Zn4BeS4Te (No. 160), -1.2% uniaxial strain along [11-20] by PET-MAD-S 1.6 (machine-learned potential) -> total energy per atom referenced to zero strain 0.812 meV/atom, longitudinal stress in uniaxial tension (+) or compression (−) -1.060 GPa
ScYCS (No. 186) by PBEsol -> bulk modulus B 122 GPa
SiO2 (Cc), -0.8% biaxial strain in the (010) plane by r2SCAN -> cell parameter a 5.013 Å, unit-cell edge length b 8.604 Å, length of lattice vector c 8.215 Å, crystal density 2.254 g/cc, nearest-neighbor distance averaged over all atoms 1.607 Å, distance from silicon to the closest atom in its first coordination shell 1.603 Å [experiment: SiO2 (Cc): a = 18.54, b = 4.99, c = 23.83 Å (X-ray diffraction, on the paper's own axes); unstrained SiO2 (tridymite, Cc): density = 2.3 g/cm³]
InScSb2Se6 (No. 160) by rVV10 (remark: doubtful: the gap is so narrow that the bands may be inverted) -> me* 0.35 mₑ
Fe5Ni (P4/mmm), -3% uniaxial strain along [001] by HSE06 (remark: not the ground state) -> volume 12.4 Å³/atom
Zr2Se (No. 194), +1.5% biaxial strain in the (11-20) plane by r2SCAN -> volume 22.3 Å³/atom [experiment: unstrained Zr2Se (Pnnm): volume = 19.98 Å³/atom (diffraction)]
ZnRb2F4 (No. 139), on the lattice of Rb2CdF4 by HSE12 -> computed VBM–CBM gap 6.93 eV
Sr4SbPBr2 (No. 119) by optB88-vdW -> bulk modulus B 31 GPa
CuBeAs (No. 166), on the lattice of BeCuP by HSE06 -> computed VBM–CBM gap 0.98 eV
Ga3RuMg2 (No. 166) by HSE06 (remark: without LO-TO splitting) -> ω_max(Γ) 315 cm-1
ordered Mg0.4Cd0.6Te (No. 166) by HSE06 -> volume 27.3 Å³/atom
GdGaO3 (R-3c), on the lattice of GdAlO3 by r2SCAN (remark: without LO-TO splitting) -> ω_max(Γ) 834 cm-1
MgCaSe2 (No. 166) by AM05 -> volume 23.1 Å³/atom
Nb3MoC2N2 (No. 156) by HSE06 -> formation energy per atom -0.70 eV atom⁻¹
MgCa2Te3 (No. 164) by PBEsol (remark: without LO-TO splitting) -> ω_max(Γ) 244 cm-1
CaO3 (No. 41), +1% biaxial strain in the (001) plane by PBE0 -> computed smallest direct gap 5.353 eV
WGaCN (No. 156) by PBEsol -> computed VBM–CBM gap 0.00 eV
Hg3PtSn8 (Pm-3m) by SevenNet-l3i5 (machine-learned potential) (remark: without LO-TO splitting) -> ω_max(Γ) 147 cm-1
NiPtTe4 (No. 10) by rVV10 -> formation energy per atom -0.25 eV atom⁻¹
Cs2GeF2Cl4 (No. 139), at 2 GPa by HISS -> computed smallest direct gap 4.950 eV
SrBaLi2As2 (No. 164) by HSE06 -> computed VBM–CBM gap 1.57 eV
IrKS2 (No. 166) by MACE-MPA-0 (machine-learned potential) -> formation energy per atom -0.43 eV atom⁻¹
Ge2SO3 (No. 4) by PBEsol -> average electronic part of the relative permittivity 3.685, static refractive index n(0) averaged over directions 1.920
Cd5SSe3Te (No. 160) by PET-OMAD-S (machine-learned potential) -> lowest zone-center optical phonon frequency (negative if imaginary) 20.23 cm-1